{"compound": "Zn2SiO4-V", "space_group": "Imma, no. 74", "system": "selenium at the silicon position, 1 in every 4 substituted", "experimental value": "undoped Zn2SiO4 (willemite, R-3): band gap 5.4 eV", "method": "HSE06 hybrid DFT", "calculated widest gap near the Fermi level [eV]": 3.960, "calculated gap between filled and empty levels [eV]": 3.960}
{"compound": "β-Y2Si2O7", "space_group": "C2/m", "method": "mBJ", "calculated band gap [eV]": 6.78}
{"compound": "Ca2HfTaN4", "space_group": "P2/m, no. 10", "system": "phosphorus at the nitrogen position (next to 3 Ca, 2 Hf and 1 Ta), 1 in every 16 substituted", "method": "MS-B86bl", "density of states within about 0.4 eV of the Fermi level [states/eV per atom]": 0.206}
{"compound": "VIr2(001) surface", "space_group": "I41/amd, no. 141", "system": "film 11.5 angstroms in thickness", "method": "r²SCAN+D3(BJ)-ATM", "work function [eV]": 5.11}
{"compound": "Sc3GaO(110) surface", "space_group": "Cmcm, no. 63", "system": "film 6.4 angstroms in thickness", "method": "HSE06 hybrid DFT", "remark": "doubtful: it includes the strain energy of another functional's geometry", "surface energy [J/m²]": 1.42}
{"compound": "orthorhombic AgInS2(100) surface", "system": "film 3.5 angstroms in thickness", "experimental value": "bulk AgInS2 (Pna21): band gap 1.94 eV (powder, diffuse reflectance)", "method": "HSEsol", "calculated smallest direct gap [eV]": 3.135}
{"compound": "ordered In0.2Ga0.2Al0.6N", "space_group": "Cm, no. 8", "system": "neutral nitrogen vacancy defect (next to 2 Al and 2 Ga), supercell size: 30 atoms", "method": "r²SCAN+rVV10", "remark": "doubtful", "net spin moment of the cell [μB]": 0.371, "largest spin moment on one atom [μB]": 0.028}
{"compound": "Mn2NiO8", "system": "Tc substituting for Mn in a sheet, 1 in 6", "method": "r²SCAN+rVV10", "net spin moment of the cell [μB]": 6, "largest spin moment on one atom [μB]": 1.517}